Simulation summary

rhombohedral MgSn(CO3)2 (R-3) by HSE06 -> calculated band gap 4.92 eV
HgTa2O6 (Pbcn) by HSE06 -> calculated band gap 3.72 eV
rhombohedral La4Ti3O12 (R-3) by HSE06 -> calculated band gap 4.65 eV [observed: band gap 3.9 eV (powder, diffuse reflectance)]
hexagonal Sc5As4Te (P63/mmc) by GGA-PBEsol -> calculated band gap 0.00 eV
tetragonal LaVO4 (lanthanum vanadate) (I41/a) by r²SCAN+rVV10 -> calculated band gap 3.51 eV [observed: LaVO4 (monoclinic monazite, P21/c): band gap 3.5 eV (powder)]
tetragonal Ni7Cu2 (I4/mmm) by r²SCAN -> calculated band gap 0.00 eV
orthorhombic ordered Sn0.5Ge0.5O2 (Cmmm) by HSE06 -> calculated band gap 3.06 eV
hexagonal AlS (aluminum monosulfide) (P63/mmc) by HSE06+D3 -> calculated band gap 2.00 eV
orthorhombic V2As24O41 (P222) by HSE06 -> calculated band gap 3.27 eV
honeycomb layered Na3Co2SbO6 by HSE06 -> calculated band gap 3.16 eV
orthorhombic Rb2Sn3O7 (Pnma) by HSE06 -> calculated band gap 3.41 eV
AgCu2SbTe4 (I-42m) by r²SCANh -> calculated band gap 0.18 eV
hexagonal CsSmO2 (P63/mmc) by HSE06 (remark: 4f levels left out) -> calculated band gap 4.23 eV
rhombohedral Sr2F5 (R3m) by HSE06 -> calculated band gap 2.51 eV
orthorhombic Ho2PoS2 (Immm) by HSE06 (remark: 4f levels left out) -> calculated band gap 2.29 eV
orthorhombic AgCd2AlS4 (Pmn21) by HSE06 -> calculated band gap 2.62 eV
orthorhombic Hg2CdSe2S (Cmc21) by HSE06 -> calculated band gap 0.62 eV
Bi2GeO5 (Cmc21) by HSE06 -> calculated band gap 3.76 eV [observed: Bi2GeO5 (orthorhombic, Cmc21): optical gap 3.35 eV (powder, nanostructure, from absorption edge near 370 nm, nanosheet microflowers, UV-vis diffuse reflectance)]
alpha-La2W2O9 by r²SCANh -> calculated band gap 4.34 eV
orthorhombic Na2LiInP2 (Ibam) by HSE06 -> calculated band gap 1.80 eV
tetragonal Hg2GeTe4 (I-4) by HSE06 -> calculated band gap 0.80 eV [observed: band gap 0.4 eV (polycrystal, Goldsmid-Sharp estimate from the measured Seebeck maximum)]
CsMo3S3 (P63/m) by r²SCAN+rVV10 -> calculated band gap 0.00 eV
Sb2SeS2 (Pnma) by HSE06+D3 -> calculated band gap 0.34 eV [observed: Sb2SeS2 (alloy, Pnma): band gap 1.42 eV (film, optical transmission)]
LaCdSbO (P4/nmm) by r²SCAN -> calculated band gap 1.07 eV